First-principles data

Within r2SCAN meta-GGA, Ag₂HfSe₃ (C2/m) is found to have a shortest distance from Hf to its first shell of neighbours of 2.541 Å and a longest distance from Hf to its first shell of neighbours of 3.265 Å.
IrCu4Ag (P3m1) (+3% uniaxial strain along [11-20]) was studied in DFT (PBEsol) (remark: doubtful: the average over energy may be far from the value at the Fermi level itself, and can even change the other way), where its density of states within about 0.2 eV of the Fermi level equals 0.539 states/eV per atom.
Ta₃TiRh₄Cu₁₆ (P4̄3m) (at a pressure of 6 GPa) was studied in SevenNet-l3i5 (machine-learned potential), where its volume equals 12 Å³/atom.
RuNi₂Si₄ (R3̄m) was studied in HSE06 hybrid DFT, where its density of states within about 0.2 eV of the Fermi level equals 0.306 states/eV per atom.
BaCaTa₂O₆ (P4/mmm) was studied in DFT (PBEsol), where its formation energy equals -2.9 eV/atom.
Ag2HgGeS2Se2 (Fmm2) was studied in r2SCAN+D3(BJ) (remark: doubtful: it includes the strain energy of another functional's geometry), where its formation energy equals -0.3 eV/atom.
Within DFT-LDA, GeSi9C2 (P3m1) is found to have a density of states within about 0.4 eV of the Fermi level of 0.129 states/eV per atom.
ZnGa₃ (P4/mmm) ([110] axis strained by +1.5%, remaining dimensions unchanged) was studied in MACE-MPA-0 (machine-learned potential) (remark: doubtful: it relaxed to a cell whose proportions differ from the given one's by over 8%), where its energy relative to the unstrained cell equals 0.811 meV/atom and its uniaxial stress, positive in tension equals 0.931 GPa.
manganese monogermanide (MnGe) (Pm3̄m) was studied in DFT-LDA (remark: doubtful: the cell is unstable against strain in DFT), where its bulk modulus equals 198 GPa. Experiment gives MnGe (cubic B20, P213) a bulk modulus of 106 GPa (powder, neutron diffraction under pressure).
RbVBr₃ (P6₃/mmc) (+0.75% [11̄00] uniaxial strain) was studied in r2SCAN meta-GGA, where its largest spin moment on one atom equals 2.659 μB, its energy relative to the unstrained cell equals 0.123 meV/atom and its uniaxial stress, positive in tension equals 0.199 GPa. As measured, unstrained RbVBr3 (P63/mmc) has an ordered moment of 1.53 μB (for V, neutron diffraction).
Within r2SCAN meta-GGA, Hg₇Se₆Te (R3m) is found to have a volume of 31 Å³/atom.
Co₄Pt₅Cu (P4/mmm) (under biaxial strain of +1% in the (001) plane) was studied in r2SCAN meta-GGA, where its density of states within about 0.2 eV of the Fermi level equals 0.742 states/eV per atom, its spin polarisation near the Fermi level equals -59.61 %, its largest spin moment on one atom equals 2.214 μB, its orbital moment of the most magnetic element equals 0.103 μB, its energy relative to the unstrained cell equals 3.012 meV/atom and its mean in-plane stress, positive in tension equals 3.404 GPa.
Within EAM (force field), Ta5Al (C2/m) (remark: doubtful: it relaxed to a cell whose proportions differ from the given one's by over 8%) is found to have a volume of 18 Å³/atom.
Within r2SCAN meta-GGA, Mn₂MoN (R3m) (under biaxial strain of -1% in the (112̄0) plane) is found to have a net magnetic moment of 1.0 μB/atom.
Within DFT (PBEsol), Ag₅Cu₃ (Amm2) ([010] axis strained by +1.6%, remaining dimensions unchanged) is found to have a density of states within about 0.2 eV of the Fermi level of 0.267 states/eV per atom and a uniaxial stress, positive in tension of 2.829 GPa.
Li2MgI4 (Imma) was studied in r2SCAN meta-GGA, where its formation energy equals -1.4 eV/atom.
Within r2SCAN-L, Zr₆AuBi₂ (P6̄2m) is found to have a density of states within about 0.2 eV of the Fermi level of 0.673 states/eV per atom.
Within r2SCAN meta-GGA, Pb₂Zn₂SeTe₃ (P4̄m2) is found to have an onset of strong absorption (10 per μm) of 1.643 eV, a reflectance at 589 nm of 36.79 %, a refractive index at 589 nm of 3.829, an extinction coefficient at 589 nm of 0.956, a refractive index at 193 nm of 1.339 and an extinction coefficient at 193 nm of 1.702.
ordered Si₀.₇₅Ge₀.₂₅C (Amm2) was studied in r2SCAN meta-GGA, where its volume equals 11 Å³/atom.
Mo₃Co₄Sn₂ (P3̄m1) ([11̄00], [0001] shear strain component = +3.38%) was studied in HSE06 hybrid DFT, where its net magnetic moment equals 0.9 μB/atom.
C₁₀H₈Br₂Cl₂N₂Pt (P1̄) (at a pressure of 4 GPa) was studied in HSE06+D3(BJ), where its theoretical band gap equals 2.9 eV.
Hf3SnO8 (Cmmm) was studied in GW (G0W0@r2SCAN), where its theoretical smallest direct gap equals 3.666 eV.
Within HSE06 hybrid DFT, TaTi₅ (P6/mmm) is found to have a theoretical band gap of 0.0 eV.
Within PET-OMat-S (machine-learned potential), TiNb2Pb (P42/mmc) is found to have a volume of 19 Å³/atom.
Within DFT (PBEsol), Fe3Rh2PtNi2 (Cm) is found to have a formation energy of 0.0 eV/atom.
C₂N₄O₄S₃ (C2/c) (at a pressure of 1.5 GPa) was studied in rVV10, where its mean electron effective mass equals 2.59 m_e.
Within r2SCAN+D3(BJ), C4H4FN3O (P21/c) is found to have a mean electron effective mass of 3.14 m_e.
Within r2SCAN meta-GGA, ZrAuSn (P6̄m2) is found to have a volume of 21 Å³/atom.
Within GW (G0W0@HSE06), titanium nitride bromide (TiNBr) (R3̄m) (under biaxial strain of +1.5% in the (0001) plane) is found to have a theoretical band gap of 1.9 eV.
Within HISS, Ni₂AgIn₄ (R3̄m) is found to have a density of states within about 0.2 eV of the Fermi level of 0.333 states/eV per atom.
Within TASK, Ba₂LaRuO₆ (R3̄) (+0.8% [11̄00] uniaxial strain) (remark: doubtful: the cells may differ in a second way, such as a distortion that only some of them made, so their differences needn't come from the stated change) is found to have a theoretical band gap of 1.3 eV.
Within DFT (PBEsol), InSeS (P2₁/c) is found to have a mean electron effective mass of 0.42 m_e.